formula, space group, case, theory, remark, result, experiment
Hg2Ge, Fm-3m, -, PBEsol, -, density of states N(E) averaged over approximately EF ± 0.2 eV 0.369 states/eV per atom; average Fermi velocity 9.567 10⁵ m/s, -
η2-AlCu, C2/m, -1.2% uniaxial strain along [001], PBE, -, density of states N(E) averaged over approximately EF ± 0.2 eV 0.193 states/eV per atom, -
PbAl2SnO6, P-3m1, on the lattice of PbAl2GeO6, LAK, -, density of states N(E) averaged over approximately EF ± 0.2 eV 0.080 states/eV per atom, -
ReMoO6, P4/mmm, at 7.5 GPa, PBE, -, density of states N(E) averaged over approximately EF ± 0.2 eV 0.155 states/eV per atom, -
ordered Hf0.4Zr0.4Ti0.2N, R-3m, "+1% biaxial strain in the (0001) plane, other dimensions held", PBEsol, -, "density of states N(E) averaged over approximately EF ± 0.2 eV 0.377 states/eV per atom; strain energy 4.221 meV/atom; average in-plane normal stress (+ tensile, − compressive) 6.135 GPa", -
WNbC, R3m, -, optB88-vdW, -, density of states N(E) averaged over approximately EF ± 0.2 eV 0.614 states/eV per atom; average Fermi velocity 4.911 10⁵ m/s, -
TaW, Cmmm, -3% uniaxial strain along [100], RPBE, -, density of states N(E) averaged over approximately EF ± 0.2 eV 0.712 states/eV per atom; average Fermi velocity 6.553 10⁵ m/s; strain energy 10.82 meV/atom; uniaxial stress (tension positive) -7.378 GPa, -
Co3PdTe4, P2/m, "-3.6% biaxial strain in the (100) plane, other dimensions held", PBE, doubtful, "density of states N(E) averaged over approximately EF ± 0.2 eV 0.860 states/eV per atom; strain energy 42.76 meV/atom; average in-plane normal stress (+ tensile, − compressive) -10.96 GPa", -
IrNi2Au, Pmmm, -, MS2, -, density of states N(E) averaged over approximately EF ± 0.2 eV 1.010 states/eV per atom; average Fermi velocity 3.083 10⁵ m/s; spin polarisation near the Fermi level -8.46 %; highest spin magnetic moment among all atomic sites 0.682 μ_B, -
PtNiAgCu5, Pmm2, +1.5% uniaxial strain along [001], PW91, -, density of states N(E) averaged over approximately EF ± 0.2 eV 0.454 states/eV per atom, -
Pb4C3Ge, P-43m, -, PBE, -, density of states N(E) averaged over approximately EF ± 0.2 eV 0.204 states/eV per atom, -
CaFeO2, P4/mmm, on the lattice of CaCuO2, PBEsol, -, density of states N(E) averaged over approximately EF ± 0.2 eV 0.458 states/eV per atom; average Fermi velocity 3.659 10⁵ m/s; spin polarisation near the Fermi level -59.20 %; G_Hill 79.89 GPa; E_Hill 195.6 GPa; C12 89.84 GPa, -
Pt2Pd4GeSi2, Amm2, "+1.6% uniaxial strain along [001], other dimensions held", PBE, -, density of states N(E) averaged over approximately EF ± 0.2 eV 0.212 states/eV per atom; strain energy 2.160 meV/atom; uniaxial stress (tension positive) 2.865 GPa, -
La2Ir2Ga3Sb3, Cm, -1% biaxial strain in the (001) plane, rSCAN, -, density of states N(E) averaged over approximately EF ± 0.2 eV 0.333 states/eV per atom, -
Si3GeSn2, Imm2, -, PBE, doubtful, density of states N(E) averaged over approximately EF ± 0.2 eV 0.091 states/eV per atom, -
Ni3PtSi4, Pm, -, r2SCAN, -, density of states N(E) averaged over approximately EF ± 0.2 eV 0.273 states/eV per atom, -
ordered GaTe0.5S0.5, R-3m, -, WC, -, density of states N(E) averaged over approximately EF ± 0.2 eV 0.426 states/eV per atom; average Fermi velocity 8.606 10⁵ m/s, -
W2Mo2Ru3Rh, Pm, -, PBEsol, -, density of states N(E) averaged over approximately EF ± 0.2 eV 0.798 states/eV per atom, -
rock-salt SnAs, -, -, PBEsol, -, density of states N(E) averaged over approximately EF ± 0.2 eV 0.319 states/eV per atom; average Fermi velocity 14.83 10⁵ m/s; direction-averaged Drude plasma frequency 8.913 eV; ⟨ρλ⟩ (orientational average) 9.252 10⁻¹⁶ Ω m², -
WRh, Pm-3m, on the lattice of WMo, rev-vdW-DF2, -, density of states N(E) averaged over approximately EF ± 0.2 eV 1.784 states/eV per atom; average Fermi velocity 3.827 10⁵ m/s, -
GdN, Fm-3m, -4.5% biaxial strain in the (001) plane, PBEsol, -, "density of states N(E) averaged over approximately EF ± 0.2 eV 0.094 states/eV per atom; spin polarisation near the Fermi level 46.29 %; highest spin magnetic moment among all atomic sites 6.801 μ_B; strain energy 81.57 meV/atom; average in-plane normal stress (+ tensile, − compressive) -21.44 GPa", "GdN (Fm-3m): ordered moment = 7 μB (film, 79.4 nm, for Gd, SQUID saturation magnetisation)"
AgGaHf2O6, P4/mmm, on the lattice of AgGaTi2O6, PBE, -, density of states N(E) averaged over approximately EF ± 0.2 eV 0.332 states/eV per atom, -
YbMn2Sb2, P-3m1, -3% biaxial strain in the (0001) plane, PBEsol, doubtful, density of states N(E) averaged over approximately EF ± 0.2 eV 0.418 states/eV per atom, -
Fe2PtPd3Ni2, Amm2, -, PBE, -, density of states N(E) averaged over approximately EF ± 0.2 eV 0.786 states/eV per atom; spin polarisation near the Fermi level -60.31 %; highest spin magnetic moment among all atomic sites 3.139 μ_B, -
MnFe2, P-3m1, "+1.5% biaxial strain in the (0001) plane, other dimensions held", WC, -, density of states N(E) averaged over approximately EF ± 0.2 eV 1.286 states/eV per atom; average Fermi velocity 2.663 10⁵ m/s; spin polarisation near the Fermi level 52.82 %; highest spin magnetic moment among all atomic sites 2.125 μ_B, -
Th2SbPTe2, P-4m2, on the lattice of Th2AsPTe2, PBEsol, -, density of states N(E) averaged over approximately EF ± 0.2 eV 0.393 states/eV per atom, -
MoReS4, P-6m2, at 6 GPa, optB88-vdW, -, density of states N(E) averaged over approximately EF ± 0.2 eV 0.580 states/eV per atom, -
W3Ag, P2/m, -1% uniaxial strain along [010], r2SCAN, -, density of states N(E) averaged over approximately EF ± 0.2 eV 0.600 states/eV per atom, -
MgGaTe2I, P2/m, on the lattice of MgInTe2I, PBE, doubtful, density of states N(E) averaged over approximately EF ± 0.2 eV 0.188 states/eV per atom, -
ZrNbN2, P-6m2, +3.6% uniaxial strain along [11-20], PBE, -, density of states N(E) averaged over approximately EF ± 0.2 eV 0.434 states/eV per atom; average Fermi velocity 4.123 10⁵ m/s; strain energy 18.31 meV/atom; uniaxial stress (tension positive) 14.01 GPa, -
WRhCd2, Fm-3m, on the lattice of MnRhCd2, PBE, -, density of states N(E) averaged over approximately EF ± 0.2 eV 1.993 states/eV per atom; average Fermi velocity 1.501 10⁵ m/s; C11 136.6 GPa; C12 167.8 GPa; C44 83.42 GPa, -
WTe2, -, "two-dimensional crystal, on the lattice of SnTe2", PBE, "doubtful: the average over energy may be far from the value at the Fermi level itself, and can even change the other way", density of states N(E) averaged over approximately EF ± 0.2 eV 0.998 states/eV per atom, -